Computed values

antiperovskite Sc3AlC (Pm-3m) by GGA-PBEsol => longitudinal speed of sound in a polycrystal 8.317 km/s, transverse speed of sound in a polycrystal 5.213 km/s, elastic Debye temperature 653.6 K
Al3P2As (Imm2) by GGA-PBEsol => longitudinal speed of sound in a polycrystal 7.018 km/s, transverse speed of sound in a polycrystal 3.917 km/s, elastic Debye temperature 469.0 K
bcc Fe by MEAM (force field) => longitudinal speed of sound in a polycrystal 6.051 km/s, transverse speed of sound in a polycrystal 3.316 km/s, elastic Debye temperature 484.2 K [experiment: longitudinal speed of sound = 5.85 km/s (plate (bulk) velocity), transverse speed of sound = 3.23 km/s (293 K, isotropic solid), Debye temperature = 460 K (calorimetric, fit at T near theta/2)]
B2 YZn (Pm-3m) by CHGNet 0.3.0 (machine-learned potential) => longitudinal speed of sound in a polycrystal 3.493 km/s, transverse speed of sound in a polycrystal 1.356 km/s, elastic Debye temperature 160.8 K [experiment: Debye temperature = 306.8 K (single crystal, from elastic constants, single-crystal elastic constants)]
YIn3N4 (Pm-3m) by r²SCAN => longitudinal speed of sound in a polycrystal 6.454 km/s, transverse speed of sound in a polycrystal 3.761 km/s, elastic Debye temperature 524.9 K
cubic CsPbCl3 (Pm-3m) by MACE-MPA-0 (machine-learned potential) => longitudinal speed of sound in a polycrystal 2.979 km/s, transverse speed of sound in a polycrystal 1.591 km/s, elastic Debye temperature 157.3 K [experiment: longitudinal speed of sound = 2.594 km/s (cubic perovskite, 323 K, isotropic Hill average from single-crystal constants, pulse ultrasonic elastic constants), transverse speed of sound = 1.166 km/s (cubic perovskite, single crystal, 323 K, isotropic Hill average from single-crystal elastic constants, ultrasonic pulse), Debye temperature = 119 K (cubic perovskite, 323 K, from elastic constants, from Hill average velocities, pulse ultrasonic elastic constants)]
Ta (Im-3m) by PET-OMAD-S (machine-learned potential) => longitudinal speed of sound in a polycrystal 3.528 km/s, transverse speed of sound in a polycrystal 1.230 km/s, elastic Debye temperature 159.9 K [experiment: longitudinal speed of sound = 4.16 km/s (polycrystal), transverse speed of sound = 2036 m/s (293 K), Debye temperature = 247 K (bcc, 0 K)]
antifluorite K2ReCl6 (Fm-3m) by PET-OMat-S (machine-learned potential) (remark: not the ground state) => longitudinal speed of sound in a polycrystal 2.452 km/s, transverse speed of sound in a polycrystal 1.322 km/s, elastic Debye temperature 144.1 K